Simulation summary

filled skutterudite SrFe4Sb12 was studied in r²SCAN+DMFT at 600 K with no U on the anions and a fixed double counting, where its daylight transmittance of a 10 nm film of the metal from dynamical mean-field theory equals 12 %, its PM-phase bandgap E_g in the DMFT calculation of optical spectra equals 0.0 eV, its ratio of DMFT to DFT optical spectral weight up to 0.5 eV equals 73 %, its α_DMFT(λ = 5000 nm) equals 14.2 per μm, its 5000 nm optical reflectivity within DMFT equals 71 % and its flat-surface solar absorptivity calculated by DMFT equals 44.6 %. In experiments on it, the band gap is 0 eV (filled skutterudite, a metal, no gap).
Cu2Sb-type manganese aluminum germanide (P4/nmm) was studied in r²SCAN+DMFT at 600 K with a fixed double counting, where its daylight transmittance of a 10 nm film of the metal from dynamical mean-field theory equals 26 %, its PM-phase bandgap E_g in the DMFT calculation of optical spectra equals 0.0 eV, its ratio of DMFT to DFT optical spectral weight up to 0.5 eV equals 59 %, its α_DMFT(λ = 5000 nm) equals 16.1 per μm, its 5000 nm optical reflectivity within DMFT equals 73 % and its flat-surface solar absorptivity calculated by DMFT equals 50.4 %. In experiments on MnAlGe (P4/nmm), the band gap is 0 eV (metallic, no gap).
Within r²SCAN+DMFT at 600 K with a fixed double counting, orthorhombic HoFeCo intermetallic (Imma) (remark: 4f levels left out) is found to have a daylight transmittance of a 10 nm film of the metal from dynamical mean-field theory of 21 %, a PM-phase bandgap E_g in the DMFT calculation of optical spectra of 0.0 eV, a ratio of DMFT to DFT optical spectral weight up to 0.5 eV of 107 %, an α_DMFT(λ = 5000 nm) of 27.2 per μm, a 5000 nm optical reflectivity within DMFT of 83 % and a flat-surface solar absorptivity calculated by DMFT of 36.5 %.
Within r²SCAN+DMFT at 600 K with a fixed double counting, tetragonal Mn2Fe5Al intermetallic (I4/mmm) is found to have a daylight transmittance of a 10 nm film of the metal from dynamical mean-field theory of 20 %, a PM-phase bandgap E_g in the DMFT calculation of optical spectra of 0.0 eV, a ratio of DMFT to DFT optical spectral weight up to 0.5 eV of 61 %, an α_DMFT(λ = 5000 nm) of 34.2 per μm, a 5000 nm optical reflectivity within DMFT of 87 % and a flat-surface solar absorptivity calculated by DMFT of 32.1 %.
cubic sodium iron arsenide (NaFe4As12) (Im-3) was studied in r²SCAN+DMFT at 600 K with no U on the anions and a fixed double counting, where its daylight transmittance of a 10 nm film of the metal from dynamical mean-field theory equals 17 %, its PM-phase bandgap E_g in the DMFT calculation of optical spectra equals 0.0 eV, its ratio of DMFT to DFT optical spectral weight up to 0.5 eV equals 77 %, its α_DMFT(λ = 5000 nm) equals 21.1 per μm, its 5000 nm optical reflectivity within DMFT equals 81 % and its flat-surface solar absorptivity calculated by DMFT equals 51.3 %.
tetragonal ScMn2Ga5 intermetallic (I4/mmm) was studied in r²SCAN+DMFT at 600 K with a fixed double counting, where its daylight transmittance of a 10 nm film of the metal from dynamical mean-field theory equals 15 %, its PM-phase bandgap E_g in the DMFT calculation of optical spectra equals 0.0 eV, its ratio of DMFT to DFT optical spectral weight up to 0.5 eV equals 78 %, its α_DMFT(λ = 5000 nm) equals 24.7 per μm, its 5000 nm optical reflectivity within DMFT equals 82 % and its flat-surface solar absorptivity calculated by DMFT equals 37.8 %.
Within r²SCAN+DMFT at 600 K with a fixed double counting, orthorhombic tungsten manganese boride (WMn2B4) (Immm) is found to have a daylight transmittance of a 10 nm film of the metal from dynamical mean-field theory of 25 %, a PM-phase bandgap E_g in the DMFT calculation of optical spectra of 0.0 eV, a ratio of DMFT to DFT optical spectral weight up to 0.5 eV of 72 %, an α_DMFT(λ = 5000 nm) of 35.7 per μm, a 5000 nm optical reflectivity within DMFT of 87 % and a flat-surface solar absorptivity calculated by DMFT of 41.2 %.
Within r²SCAN+DMFT at 600 K with a fixed double counting, hexagonal iron aluminum germanide (Fe3Al2Ge) (P6_3/mmc) is found to have a daylight transmittance of a 10 nm film of the metal from dynamical mean-field theory of 27 %, a PM-phase bandgap E_g in the DMFT calculation of optical spectra of 0.0 eV, a ratio of DMFT to DFT optical spectral weight up to 0.5 eV of 84 %, an α_DMFT(λ = 5000 nm) of 24.7 per μm, a 5000 nm optical reflectivity within DMFT of 82 % and a flat-surface solar absorptivity calculated by DMFT of 44.8 %.